tetragonal ordered Cs0.5Rb0.5K2TeH (space group I4/mmm) (uniaxial strain ∥ [110]: -4.5%, transverse dimensions constant) was studied in DFT-HSE06, where its calculated smallest direct gap equals 3.119 eV.
tetragonal Li3ReO4 (space group I-42m) (under an applied pressure of 10 GPa) was studied in SCAN, where its calculated smallest direct gap equals 0.748 eV.
tetragonal Ge3Si2C (space group I-4m2) (under an applied pressure of 2.5 GPa) was studied in N12-SX (remark: doubtful), where its calculated smallest direct gap equals 0.307 eV.
rhombohedral ordered Hg0.6Cd0.4Se (space group R3m) (same cell size and shape as Hg3Zn2Se5) was studied in DFT-HSE06, where its calculated smallest direct gap equals 0.458 eV.
Within DFT-HSE06, monoclinic CsRbCdBe2O4 (space group Cm) is found to have a calculated smallest direct gap of 3.983 eV.
WMoS4 (space group P-6m2) was studied in r2SCAN0, where its calculated smallest direct gap equals 2.712 eV. Measurements on WMoS4 (alloy, P63/mmc) find a smallest direct gap of 1.92 eV (80 K, reflectance).
Within DFT-PBEsol, Li2SnGeSe2S2 (space group Fmm2) is found to have a calculated smallest direct gap of 1.473 eV.
KNaMg2Ge4O10F2 (space group C2/m) (on the lattice of KNaMg2Si4O10F2) was studied in r2SCAN+rVV10, where its calculated smallest direct gap equals 4.512 eV.
Within DD-PBE0+SOC, monoclinic La3AgO6 (space group P2/m) is found to have a calculated smallest direct gap of 2.825 eV.
Within r2SCANh, tetragonal InGa2Sb3 (space group I-4m2) is found to have a calculated smallest direct gap of 0.525 eV.
tetragonal ordered Ba0.25Ca0.75S (space group P4/mmm) (under an applied pressure of 2 GPa) was studied in DFT-r2SCAN, where its calculated smallest direct gap equals 2.498 eV.
Within PBEsol+D3(BJ), rhombohedral ordered Mg0.4Cd0.6S0.8Se0.2 (space group R3m) (biaxially strained by -1.5% in the (10-10) plane) is found to have a calculated smallest direct gap of 1.054 eV.
rhombohedral Cd6ZnSe3Te4 (space group R3m) was studied in DFT (LDA) (remark: doubtful: the gap is so narrow that the bands may be crossed or inverted), where its calculated smallest direct gap equals 0.025 eV.
monoclinic Ge3HfO8 (space group P2/m) was studied in HSE12s, where its calculated smallest direct gap equals 3.863 eV.
Within HISS, rhombohedral RbYIn2Br6 (space group R3) (same cell size and shape as RbYIn2Cl6) is found to have a calculated smallest direct gap of 3.674 eV.
Within DFT-PBEsol, rhombohedral CaHgI2 (space group R-3m) (biaxially strained by +4.5% in the (11-20) plane) is found to have a calculated smallest direct gap of 3.302 eV.
rhombohedral AlBN2 (space group R3m) was studied in M11, where its calculated smallest direct gap equals 10.73 eV.
Within DFT-PBEsol, Rb4AuCl3 (space group Pm-3m) (on the lattice of K4AuCl3) is found to have a calculated smallest direct gap of 3.440 eV.
Within DFT-HSE06, rhombohedral Mg2Pb2SnS5 (space group R3m) (under an applied pressure of 2 GPa) is found to have a calculated smallest direct gap of 1.166 eV.
Within LAK, pyrite-type MgO2 (biaxially strained by -4.5% in the (001) plane) is found to have a calculated smallest direct gap of 4.975 eV. Experimentally, MgO2 (Pa-3) has an optical gap of 4.41 eV (nanostructure, UV-Vis absorption).
Within PBE0, O (space group Cmcm) is found to have a calculated smallest direct gap of 2.728 eV.
trigonal Pb2ZnI6 (space group P-31m) (same cell size and shape as Pb2CdI6) was studied in HSE06+D3, where its calculated smallest direct gap equals 3.140 eV.
Within DFT-PBEsol, orthorhombic BaZnO2 (space group Cmcm) is found to have a calculated smallest direct gap of 2.240 eV.
Within HSEsol, KTaO3 (space group Pm-3m) (+3.6% shear strain between [001] and [110]) is found to have a calculated smallest direct gap of 4.044 eV, an energy relative to the unstrained cell of 5.535 meV/atom and a shear stress of 3.968 GPa. Experimentally, unstrained KTaO3 (Pm-3m) has a smallest direct gap of 4.35 eV (single crystal, spectroscopic ellipsometry).